Simulation summary

| compound | space group | theory | result | experimental value |
|---|---|---|---|---|
| La2RuInC | P4/mmm | r2SCAN | E_form -0.39 eV atom⁻¹ | - |
| MnCu2Au2 | C2/m | r2SCAN | E_form -0.14 eV atom⁻¹ | - |
| V3CrAl | C2/m | r2SCAN | main component V_zz of the EFG tensor at Cr -1.88 ×10²¹ V/m²; EFG asymmetry parameter η at the Cr site 0.65; magnitude of e²qQ/h at the Cr site 6.80 MHz; Cr NQR frequency ν_NQR (highest line) 3.63 MHz; main component V_zz of the EFG tensor at Al 1.49 ×10²¹ V/m²; EFG asymmetry parameter η at the Al site 0.38 | - |
| Au5Zn | C2/m | r2SCAN | plasma frequency 7.89 eV; rms Fermi velocity ⟨v_F²⟩^(1/2) 12.0 ×10⁵ m/s; product of resistivity and mean free path 9.80 ×10⁻¹⁶ Ω m²; smallest intraband plasma frequency 7.31 eV; largest intraband plasma frequency 8.32 eV; product of bulk resistivity and mean free path (ρ_0λ) along the optimal axis 9.01 ×10⁻¹⁶ Ω m² | - |
| infinite-layer BaCuO2 | - | r2SCAN | main component V_zz of the EFG tensor at Ba -21.7 ×10²¹ V/m²; EFG asymmetry parameter η at the Ba site 0.00; magnitude of e²qQ/h at the Ba site 124 MHz; Ba NQR frequency ν_NQR (highest line) 62.1 MHz; main component V_zz of the EFG tensor at Cu -0.43 ×10²¹ V/m²; EFG asymmetry parameter η at the Cu site 0.00 | - |
| VPd6Au | P4/mmm | r2SCAN | electron occupation of the 3d subshell per vanadium atom 3.6; occupied V 3d band center relative to the Fermi level -2.16 eV; electron occupation of the 4d subshell per palladium atom 9.3; occupied Pd 4d band center relative to the Fermi level -2.74 eV; electron occupation of the 5d subshell per gold atom 9.7; occupied Au 5d band center relative to the Fermi level -4.04 eV | - |
| Ti2CoPt2CuAl2 | P-4m2 | r2SCAN | rigidity modulus 65.7 GPa; Young's modulus E 176 GPa; transverse contraction ratio 0.34; ρ_calc 9.73 g/cm3; inverse volume compressibility 184 GPa; elastic anisotropy index Aᵁ 2.6 | - |
| Ti3MoN4 | Pm-3m | r2SCAN | perceptual lightness L* 89; redness (a*) -4; colour coordinate b* 24; CIELAB chroma C* 24 | - |
| AcScIrO6 | P312 | r2SCAN shifted to the HSE06 gap | calculated blueshift of the absorption onset from the bandgap 0.08 eV; E_onset (direct absorption, α = 10/μm) 2.35 eV; optical absorption coefficient for vertical transitions at a wavelength of 589 nm 0.00 per μm; ideal solar conversion efficiency of a 0.5 micron thick PV cell without phonon-assisted absorption 16.9 % | - |
| CeRu2Ge2 | I4/mmm | r2SCAN | Ce magnetic moment 0.90 Bohr magnetons; Ru magnetic moment -0.04 Bohr magnetons | ordered moment 1.96 μB (for Ce) |
| HfMnAl2 | Cmcm | r2SCAN | ⟨q_Bader⟩(Hf) 1.31 e; ⟨q_Bader⟩(Mn) -1.71 e; ⟨q_Bader⟩(Al) 0.20 e | - |
| KYbMo2O8 | Pbcn | r2SCAN | hull distance 0.0 meV atom⁻¹; energy of cohesion 5.60 eV atom⁻¹; ρ_calc 4.84 g/cm3; ΔE_f with SOC -2.543 eV atom⁻¹ | - |